First-principles data

LiTaF3 (P63/mmc), [1-100] axis strained by -2.4%, remaining dimensions unchanged by DFT (PBEsol) → average nearest-neighbor distance 1.850 Å, shortest Li nearest-neighbour distance 1.781 Å, largest Li–ligand distance in the first coordination shell 1.784 Å
zirconium germanate (I-4m2) by rigid-ion Morse (force field) (remark: doubtful: it relaxed to a cell whose proportions differ from the given one's by over 8%; without LO-TO splitting) → top zone-centre optical mode 981 cm^-1 [observed: ZrGeO4 (I41/a): highest zone-centre phonon = 802 cm⁻¹ (powder, Raman spectroscopy)]
SnGe (P3m1) by DFT (PBEsol) → mean atomic volume 28.6 Å³ per atom
silica (P6222), +0.75% [1-100] uniaxial strain by DFT (PBEsol) → E_strain 0.307 meV/atom, uniaxial stress σ (positive in tension) 0.950 GPa
yttrium chromite (Pnma), (100) biaxial strain, ε∥ = +2%, ε⊥ = 0 by DFT (PBE) (remark: not the ground state; doubtful) → me* 2.21 m0
antimony tetroxide (P42/mnm) by rVV10 (remark: doubtful: it includes the strain energy of another functional's geometry) → formation energy from the elements -1.35 eV/atom [observed: SbO2 (phase not stated): formation enthalpy = -447.99 kJ/mol (298 K)]
Ag2TiWS6 (R3), cell parameters taken from Ag2HfWS6 by DFT (PBE) → me* 0.71 m0
Mg5Zn2O7 (C2/m) by DFT (r2SCAN) → theoretical direct band gap 4.476 eV
CdI2, sheet by WC → theoretical direct band gap 2.688 eV
CdBiSbTe4, freestanding sheet by hybrid DFT (HSE06) → ionization potential 5.24 eV
Sc3InN4 (Cmmm), (001) biaxial strain, ε = +2.4% by DFT (PBEsol) → harmonic average of the effective mass of holes over crystal directions 0.349 m0, E_strain 17.72 meV/atom, mean biaxial stress (tension positive) 9.943 GPa
tantalum disulfide, freestanding sheet, ε_biax = +1.5% in plane by PBEsol+SOC → electronic density of states near the Fermi level (within about 0.2 eV) 0.533 states/eV per atom
Ti5V2C2N5 (R3m), -3% biaxial strain in the (0001) plane by DFT (PBE) → mean atomic volume 9.1 Å³ per atom
sigma-Ta2Al (P42/mnm), at 2.5 GPa by DFT (PBE) → electronic density of states near the Fermi level (within about 0.4 eV) 0.626 states/eV per atom
NiFI, freestanding sheet by DFT (PBEsol) → average nearest-neighbor distance 2.320 Å, thickness between the outermost atoms 2.393 Å, a-axis length 3.525 Å, average nearest-neighbor distance at the 3-coordinate F site 2.192 Å
zinc silicon phosphide (R3m) by DFT (PBEsol) → electronic density of states near the Fermi level (within about 0.2 eV) 0.144 states/eV per atom
titanium digermanide (I4/mmm) by DFT (PBE) → formation energy from the elements -0.25 eV/atom
titanium orthosilicate (Cmmm), (001) biaxial strain, ε = -0.8% by DFT (PBE) → E_strain 1.764 meV/atom, mean biaxial stress (tension positive) -3.415 GPa
Ga3AlAs4 (Amm2), shear strain of +6.75% between the [100] and [010] directions by GFN1-xTB (tight binding) → E_strain 6.760 meV/atom, shear stress σs 1.357 GPa
Co3Cu (P-6m2) by DFT (PBEsol) → net magnetic moment μ 1.24 μB per atom
Ge3Si3N8 (Pm), +1.6% biaxial strain in the (001) plane by DFT (r2SCAN) → theoretical bandgap energy 3.60 eV
TlAu3O2 (P-3m1) by DFT (PBE) (remark: doubtful) → mean high-frequency relative permittivity 8.570, zero-frequency electronic refractive index (directional average) 2.928
HfZrNb2N4 (P2/m), (001) biaxial strain, ε = -0.8% by PET-OMat-S (machine-learned potential) → mean atomic volume 11.4 Å³ per atom
galena (lead sulfide) by rVV10 → mean atomic volume 27.4 Å³ per atom [observed: volume = 25.86 Å³/atom (120 K, diffraction)]
tin dioxide (I-4) by r2SCAN+D3(BJ) (remark: doubtful: it includes the strain energy of another functional's geometry) → formation energy from the elements -1.41 eV/atom [observed: SnO2 (cassiterite, P42/mnm): formation enthalpy = -581 kJ/mol (298 K)]
α-sodium molybdate, (111) biaxial strain, ε = -0.75% by DFT (PBE) → min. optical phonon freq. at Γ (imag. as negative) 110.5 cm^-1, mean high-frequency relative permittivity 2.871, zero-frequency electronic refractive index (directional average) 1.694, signed birefringence (nε − nω) 0.000 [observed: unstrained Na2MoO4 (Fd-3m): refractive index = 1.714]
Si4Ge3C (P-43m), +3% [111] uniaxial strain by DFT (PBEsol) → mean atomic volume 18.4 Å³ per atom
Sr2CaF6 (Immm), (001) biaxial strain, ε = +1.2% by r2SCAN0 → theoretical bandgap energy 10.20 eV
ScAlSi2O7 (C2) by DFT (PBE) (remark: without LO-TO splitting) → top zone-centre optical mode 1063 cm^-1
SnSi4Ge5 (Cm) by PET-OMAD-S (machine-learned potential) → mean atomic volume 22.5 Å³ per atom
delta-HAlO2 (Pnnm) by DFT (PBEsol) → total energy with respect to the Pa-3 structure -134.6 meV/atom
Sr6N2PSb (P4/mmm) by PET-OMat-S (machine-learned potential) → B0 47 GPa